Simulation summary

PrPt$_{2}$Si [Pnma, No. 62] | DFT (r2SCAN) | density 12.40 g/cm³ | energy above competing phases 66 meV/atom | states at Fermi level 0.31 per eV per atom
rorisite (CaClF) [P4/nmm, No. 129] | DFT (r2SCAN) | net moment 0.00 μB per atom
Sr$_{24}$SnNb$_{15}$O$_{64}$ [R3m, No. 160] | DFT (r2SCAN) | volume 15.7 Å³ per atom
SrCuSF [P4/nmm] | r2SCAN+rVV10 | calculated band gap 2.09 eV [experimental value: band gap = 3.1 eV]